[PBEsol] 6H-Ta2Ba4O9 in P63/m, neutral Ba-site vacancy (site 1 of 3), 30-atom cell, chemical potentials of the pure elements: formation energy = 9.2 eV
[r2SCAN] ilmenite-type MgGeO3 in R-3: density = 4.967 g/cm³, mean distance to the nearest neighbour = 1.897 Å, lattice constant a = 4.945 Å, lattice constant c = 13.73 Å, mean distance from Ge to its 6 nearest neighbours = 1.909 Å; vs experimental value: density = 4.97 g/cm³ (ilmenite), a = 4.936, c = 13.76 Å (ilmenite, high-pressure form)
[MACE-MPA-0 (machine-learned potential)] Co3Pt5GeSi7 in Pm: shear modulus (Hill average) = 77.57 GPa, Young's modulus (Hill average) = 203.9 GPa, Poisson's ratio (Hill average) = 0.315
[PBE+D3(BJ)] ordered SnS1.5Se0.5 in Pm, two-dimensional (2D) nanosheet, 4 ML (remark: doubtful): electron affinity = 5.6 eV
[r2SCAN] NiLaBN in P4/nmm, (100) surface, 3.8 Å thin film: work function = 2.7 eV
[AM05] ordered ZnS0.4Se0.4Te0.2 in I-4m2, (100) surface, 6.1 Å thin film: ionization energy = 5.1 eV
[PBE] Ga in Cmce, (001) surface, 13.4 Å thin film (remark: doubtful): density of states within about 0.2 eV of the Fermi level = 0.216 states/eV per atom
[PBEsol] behierite (BTaO4): volume = 9 Å³ per atom; vs experimental value: volume = 8.82 Å³/atom (diffraction)
[PBEsol] zinc-blende AlP, (110) surface, 7.7 Å thin film: mean distance to the nearest neighbour = 2.337 Å, distance between the film's outermost nuclei = 6.212 Å, shortest distance between two atoms = 2.329 Å
[PBEsol] Cu2Sb in P4/nmm, Sn at the Sb position, 25% Sn-doped: density of states within about 0.4 eV of the Fermi level = 0.298 states/eV per atom
[r2SCAN] ordered SbSn0.75Ge1.25 in P2: density of states within about 0.4 eV of the Fermi level = 0.421 states/eV per atom
[r2SCAN] ZrO2, (010)-oriented slab, ca. 8 Å thick, outermost zirconium exchanged for hafnium: electron affinity = 1.6 eV
[LDA] ordered SnSi1.5Ge0.5C2 in R3m: calculated band gap = 0.0 eV
[HSE06] ordered Hf0.5Zr0.5O2 in Pc, (010) surface, 15.7 Å thin film: electron affinity = 3.0 eV
[GFN1-xTB (tight binding)] SiGe7 in R3: calculated band gap = 0.0 eV
[r2SCAN] CoMo2S4 in C2/m, (100) surface, 11.3 Å thin film: surface energy = 2.5 J/m²
[HSE06@PBE] ordered MoSe1.25S0.75 in Cm, two-dimensional (2D) nanosheet, layer count 1 (remark: doubtful): ionization energy = 5.5 eV
[PBE] ZnSiSb2 in P3m1: density of states within about 0.4 eV of the Fermi level = 0.297 states/eV per atom
[PBE+U] CoMgO2 in Pmn21, (100) surface, 6.6 Å thin film (remark: not the ground state; doubtful: it includes the strain energy of another functional's geometry): surface energy = 1.4 J/m²
[r2SCAN] Hf2InN3 in Immm: density of states within about 0.4 eV of the Fermi level = 0.284 states/eV per atom
[LDA] VSe2 in P-3m1, Sb at the Se position, 1-in-16 doping, with +1.5% equibiaxial strain parallel to (0001): density of states within about 0.4 eV of the Fermi level = 0.723 states/eV per atom, spin polarisation near the Fermi level = 2.98 %, largest spin moment on one atom = 0.675 μB
[PBE] HfS2, neutral S-site vacancy in a sheet, simulation box of 36 atoms: calculated widest gap near the Fermi level = 1.429 eV, calculated gap between filled and empty levels = 0.000 eV
[PBE] FeTeS in P21/c, (010) surface, 8.9 Å film (remark: doubtful): mean distance to the nearest neighbour = 2.306 Å, distance between the film's outermost nuclei = 7.825 Å, shortest distance between two atoms = 2.158 Å
[PBEsol+D3(BJ)] In2Ga6P6SbAs in P1 (remark: doubtful: it includes the strain energy of another functional's geometry): energy of mixing from InGa3P3As and InGa3P3Sb in the P1 structure = 2.293 meV/atom